Computed values

crystal & space group & theory & remark & formation enthalpy [eV per atom] & observed \\
\hline
rhombohedral SnSi$_2$C$_2$ & R3m, No. 160 & HSE06 & doubtful: it includes the strain energy of another functional's geometry & 0.3 & - \\
orthorhombic MnCoSn & Cmcm, No. 63 & BEEF-vdW & doubtful: it includes the strain energy of another functional's geometry & 0.0 & - \\
rhombohedral lanthanum orthoferrite & R-3c, No. 167 & PBEsol & - & -2.5 & LaFeO3 (Pnma): formation enthalpy = -2.848 eV/atom (298 K) \\
orthorhombic InGa$_3$As$_2$Bi$_2$ & Pmm2, No. 25 & PBEsol & - & -0.1 & - \\
trigonal Ni$_3$PdPt$_4$Bi$_8$ & P-3m1, No. 164 & PET-OMat-S (machine-learned potential) & - & -0.2 & - \\
rhombohedral YGe$_3$O$_6$H$_3$ & R3m, No. 160 & MACE-MPA-0 (machine-learned potential) & - & -1.5 & - \\
monoclinic YScTe$_4$ & C2/m, No. 12 & LDA & doubtful: it includes the strain energy of another functional's geometry & -1.1 & - \\
rhombohedral BaAu$_2$Si & R3m, No. 160 & HSE06 & - & -0.4 & - \\
trigonal MnScSb$_2$ & P-3m1, No. 164 & r²SCAN & - & -0.6 & - \\
tetragonal Ta$_4$Ag & I4/m, No. 87 & BEEF-vdW & - & 0.2 & - \\
Cs3NaSe4 & Immm & AM05 & doubtful: it includes the strain energy of another functional's geometry & -0.9 & - \\
Cs3MoO3H3 & R3 & PBEsol & - & -1.2 & - \\
RhPS & Pmn21 & WC & doubtful: it includes the strain energy of another functional's geometry & -0.8 & - \\
MgTi4Co5 & P4/mmm & SevenNet-0 (machine-learned potential) & - & -0.4 & - \\
orthorhombic Sb$_2$GaP$_3$ & Immm, No. 71 & r2SCAN-L & doubtful: it includes the strain energy of another functional's geometry & 0.1 & - \\
tetragonal ScMn$_2$Ga$_4$ & I4/mmm, No. 139 & PBEsol & - & -0.3 & - \\
tetragonal LaRuVSi$_2$ & I-4m2, No. 119 & PBEsol & - & -0.7 & - \\
trigonal CsGeO$_6$Cl & P312, No. 149 & PBEsol & doubtful: two programs disagree under PBEsol & -0.6 & - \\
orthorhombic Ga$_5$NAs$_4$ & Imm2, No. 44 & PET-OMat-S (machine-learned potential) & - & -0.2 & - \\
PbMg2Se2Te & P3m1 & r²SCAN & - & -1.0 & - \\
trigonal Ca$_2$YS$_3$ & P-3m1, No. 164 & TM & - & -2.2 & - \\
orthorhombic MnCo$_2$Ni$_4$Pt & Fmm2, No. 42 & PBEsol & - & 0.0 & - \\
tetragonal MoAl$_8$ & I4/mmm, No. 139 & HSE06 & - & -0.1 & - \\
CrHfCN & P21/c & MACE-MPA-0 (machine-learned potential) & - & -0.8 & - \\